| formula | symmetry | system | method | remark | result | lab value |
|---|---|---|---|---|---|---|
| tetragonal V<sub>2</sub>PdSi<sub>2</sub> | P4/mbm, tetragonal | -1.5% biaxial strain in the (001) plane | PBEsol | - | mean atomic volume 13 Å^3/atom | - |
| tetragonal Ta<sub>7</sub>Ru | I4/mmm, tetragonal | - | PBEsol | - | E<sub>form</sub> -0.1 eV/atom | - |
| tetragonal Mn<sub>5</sub>Fe<sub>2</sub>Ni<sub>3</sub> | P4/mmm, tetragonal | - | PET-OMat-S (machine-learned potential) | - | modulus of rigidity (Hill average) 61.41 GPa; VRH Young's modulus 157.8 GPa; single-crystal elastic constant C11 162.5 GPa; single-crystal elastic constant C12 110.7 GPa; single-crystal elastic constant C13 95.13 GPa; single-crystal elastic constant C33 172.6 GPa | - |
| orthorhombic WMoO<sub>6</sub> | Cmmm, orthorhombic | - | PBE0@PBE | - | computed smallest direct gap 2.455 eV | - |
| Zr3C2 | P4/mbm | - | HSE06 | - | softest optical mode frequency at q = 0 (negative if unstable) 151.6 cm-1 | - |
| C26H10N4Se4 | P-1 | on the lattice of C26H10N4S4 | r²SCAN+rVV10 | doubtful | hole eff. mass (directional harmonic avg.) 1.501 m0 | - |
| orthorhombic antimony(III) fluoride | Ama2, orthorhombic | - | evGW0@PBEsol | doubtful: the result may owe much to the strain of another method's geometry | reflectivity R(λ = 589 nm) 5.581 %; n at 589 nm 1.619; n at 193 nm 1.934; optical extinction coefficient at a wavelength of 193 nm 0.000 | refractive index = 1.62 (at 589 nm, middle principal value) |
| C6H5ClN2 | P-1 | - | rVV10 | doubtful | electron effective mass 6.23 m0 | - |
| tetragonal Sc<sub>2</sub>Ni<sub>4</sub>AlSi<sub>3</sub> | P-4m2, tetragonal | +2.25% shear strain between [110] and [001] | vdW-DF-C09 | - | DOS within ~0.2 eV of E<sub>F</sub> 0.575 states/eV per atom | - |
| wurtzite mercuric telluride | P6<sub>3</sub>mc, hexagonal | - | LDA | - | mean atomic volume 33 Å^3/atom | HgTe (F-43m): volume = 33.50 Å³/atom (diffraction) |
| monoclinic Ta<sub>2</sub>NbSe<sub>4</sub> | Pm, monoclinic | on the lattice of Ta2NbTe4 | r2SCAN | - | mean nearest-neighbour distance 2.631 Å; average Se-site bond length (first coordination sphere) 2.810 Å | - |
| trigonal SrCd<sub>5</sub>Bi<sub>4</sub> | P-3m1, trigonal | -1% uniaxial strain along [11-20] | PBEsol | - | DOS within ~0.2 eV of E<sub>F</sub> 0.266 states/eV per atom; energy relative to the unstrained structure 0.238 meV per atom; uniaxial stress (tension positive) -0.244 GPa | - |
| orthorhombic Ag<sub>2</sub>GeTe<sub>3</sub> | Cmc2<sub>1</sub>, orthorhombic | - | r2SCAN | - | computed band gap 0.3 eV | Ag2GeTe3 (phase not stated): band gap = 0.25 eV (electrical) |
| tetragonal La<sub>2</sub>NiO<sub>4</sub> | I4/mmm, tetragonal | +4.5% uniaxial strain along [001] | PBEsol | not the ground state | total magnetic moment per atom 0.0 μB per atom | - |
| tetragonal BaLi<sub>4</sub>Y<sub>4</sub> | I4/mmm, tetragonal | - | SevenNet-0 (machine-learned potential) | - | mean atomic volume 31 Å^3/atom | - |
| Zr3S4SeTe | P3m1 | - | HSE12 | - | computed band gap 0.0 eV | - |